Task: estimate the PET-OMAD-S (machine-learned potential) result for Ru₅Sc₄Zr [P4/mmm, tetragonal].
Answer: Hill-averaged shear modulus G_H 55.93 GPa, Hill-averaged Young's modulus 148.9 GPa, elastic tensor component C11 259.0 GPa, elastic tensor component C12 94.29 GPa, elastic tensor component C13 92.14 GPa and elastic tensor component C33 252.0 GPa

Task: estimate the HSE12+SOC result for a slab model of the (110) surface of HfNbSnTi (thickness of about 12 Å, with substitution of the outermost Sn by Pb).
Answer: calculated band gap E_g 0.00 eV

Task: estimate the GGA-PBEsol result for the (11-20) surface of CaCu2Si [R-3m] (6.1 Å film).
Answer: near-Fermi-level density of states (DOS, window half-width ≈ 0.2 eV) 0.456 states/eV per atom

Task: estimate the r²SCAN result for a neutral Nb vacancy defect (Vac_Nb) in Cu₃NbS₃Se [R3m, rhombohedral] (32-atom supercell).
Answer: average outward displacement of the defect's nearest neighbors -0.155 angstrom and maximum host-atom displacement 0.224 angstrom

Q: What does HSE give for AsBaO₈PSe [Cm, monoclinic] (remark: doubtful: the cell and its end members may not have kept one structure)?
A: The E_mix (ref. BaSeP₂O₈ and BaSeAs₂O₈, both C2/m) is 1.588 meV atom⁻¹.

Q: What does optB88-vdW give for Y substituting for Ba in BaSi2 [P4332] (1 in 8) (remark: doubtful: it includes the strain energy of another functional's geometry)?
A: The energy of substitution is 0.61 eV.

Task: estimate the r2SCAN+rVV10 result for a 2D form of yttrium(III) iodide (YI₃) [R3̄, rhombohedral] (1-layer-thick film) (remark: doubtful: it includes the strain energy of another functional's geometry).
Answer: E_form -1.86 eV atom⁻¹

Task: estimate the LDA result for Co₂Fe₂Ge [R3̄m, rhombohedral].
Answer: calculated band gap E_g 0.00 eV

As measured, undoped AgAlS2 (I-42d) has a band gap of 3.13 eV (single crystal, room-temperature gap).
Q: What does HSE give for substitutional Ti on the Al site (Ti_Al) in chalcopyrite silver aluminum disulfide (1/8 substitution) (remark: doubtful)?
A: The calculated largest energy gap near the Fermi level is 2.194 eV.

Task: estimate the PBEsol+DMFT result for BaO₆PtRu [P312, trigonal].
Answer: maximum PM-phase persistent d-shell moment 1.605 Bohr magnetons and largest equal-time local magnetic moment of any d shell 2.185 Bohr magnetons

Task: estimate the HSE result for substitutional N on the O site (N_O) (next to 1 Cd and 5 Mg) in ordered Mg₀.₇₅Cd₀.₂₅O [Cmmm, orthorhombic] (1/16 substitution).
Answer: unit-cell parameter a 6.191 angstrom, lattice parameter b 8.726 angstrom, lattice parameter c 3.075 angstrom, mean dopant-site bond length (CN = 6) 2.197 angstrom and relative variation of the volume per atom 0.594 %

Task: estimate the mBEEF result for InSc₂Se [R3̄m, rhombohedral].
Answer: near-Fermi-level density of states (DOS, window half-width ≈ 0.2 eV) 0.522 states/eV per atom and Fermi velocity averaged over the Fermi surface 4.131 10⁵ m/s

Task: estimate the GGA-PBEsol result for a neutral Ru-on-Cu antisite (4-fold site) in RuCu2O5 [C2/m] (32-atom cell).
Answer: near-Fermi-level density of states (DOS, window half-width ≈ 0.4 eV) 0.632 states/eV per atom

Q: What does HSE give for the (100) surface of Cs2IrFCl5 [I4mm] (14.2 Å film)?
A: The ionization potential (IP) is 6.99 eV.

Task: estimate the r2SCAN+D3(BJ) result for the (0 0 1) surface plane of In₂IrO₆ [Pnnm, orthorhombic] (t_film = 13.1 Å).
Answer: work function Φ 4.96 eV

Q: What does SevenNet-0 (machine-learned potential) give for GaMg₂PtSr [I4mm, tetragonal]?
A: The atomic volume is 23.7 Å^3/atom.